Task: estimate the hybrid DFT (HSE06) result for Ag16Mg7CdO32 in I-4.
Answer: computed Eg 2.42 eV

Q: What does hybrid DFT (HSE06) give for Al₁₀Ge₂O₁₉ in Cmc2₁, no. 36?
A: The computed Eg is 4.20 eV.

Q: What does hybrid DFT (HSE06) give for HoH₂Cl in R3̄m, no. 166 (remark: 4f levels left out)?
A: The computed Eg is 2.46 eV.

Q: What does GW (G0W0@r2SCAN) give for YSiSe3 in P21/c (start: r²SCAN)?
A: The computed Eg is 3.08 eV.

Task: estimate the hybrid DFT (HSE06) result for Cr₂TiO₈ in C2/m, no. 12.
Answer: computed Eg 2.74 eV

Q: What does hybrid DFT (HSE06) give for ZnBe₃Te₄ in I4̄2m, no. 121?
A: The computed Eg is 2.76 eV.

Task: estimate the hybrid DFT (HSE06) result for BaBi2O6 in P-31m.
Answer: computed Eg 2.95 eV
As measured, BaBi2O6 (P-31m) has an optical gap of 1.93 eV (diffuse reflectance).

Q: What does hybrid DFT (HSE06) give for Cu9SbAs2S12 in I-42m?
A: The computed Eg is 0.61 eV.

Task: estimate the DFT (r2SCAN) result for Th₂HgPb₅ in Pbam, no. 55.
Answer: computed Eg 0.00 eV

Task: estimate the hybrid DFT (HSE06) result for Sn₂P₂Se₆ (tin selenohypodiphosphate) in Pc, no. 7.
Answer: computed Eg 2.00 eV
Experimentally, it has a band gap of 2.0 eV (77 K).

Task: estimate the r2SCAN+rVV10 result for Sr₄Ni in Cmcm, no. 63.
Answer: computed Eg 0.00 eV

Task: estimate the DFT (r2SCAN) result for Sc₃GaO₆ in Ia3̄, no. 206.
Answer: computed Eg 3.29 eV

Task: estimate the hybrid DFT (HSE06) result for Be₁₅Ge₁₆SbP₃₂ in P4̄, no. 81.
Answer: computed Eg 0.00 eV

Task: estimate the DD-RSH-CAM with spin-orbit coupling result for Ba4Nb2WO12 in R3m.
Answer: computed Eg 5.16 eV

Q: What does hybrid DFT (HSE06) give for CaYBiSe₄ in P2/m, no. 10?
A: The computed Eg is 1.68 eV.

Task: estimate the hybrid DFT (HSE06) result for Cu₈GeS₆ in Pmn2₁, no. 31.
Answer: computed Eg 1.78 eV

Q: What does hybrid DFT (HSE06) give for LaCuSe₂ in P2₁/c, no. 14?
A: The computed Eg is 1.72 eV.

Q: What does hybrid DFT (HSE06) give for β-lead orthovanadate?
A: The computed Eg is 4.27 eV.

Task: estimate the DFT (r2SCAN) result for SrAg₂Ga in Pnma, no. 62.
Answer: computed Eg 0.00 eV

Task: estimate the DD-r2SCANH with spin-orbit coupling result for Mg₂CdZnSe₄ in I4̄2m, no. 121.
Answer: computed Eg 3.19 eV

Task: estimate the hybrid DFT (HSE06) result for murdochite-type Mg₆MnO₈.
Answer: computed Eg 4.46 eV

Q: What does hybrid DFT (HSE06) give for Cs2Zn3S4 in Ibam?
A: The computed Eg is 3.98 eV.

Task: estimate the r2SCAN+rVV10 result for La₃InO₆ in Ia3̄, no. 206.
Answer: computed Eg 2.02 eV

Q: What does hybrid DFT (HSE06) give for In₂VTe₄ in P3̄m1, no. 164?
A: The computed Eg is 1.13 eV.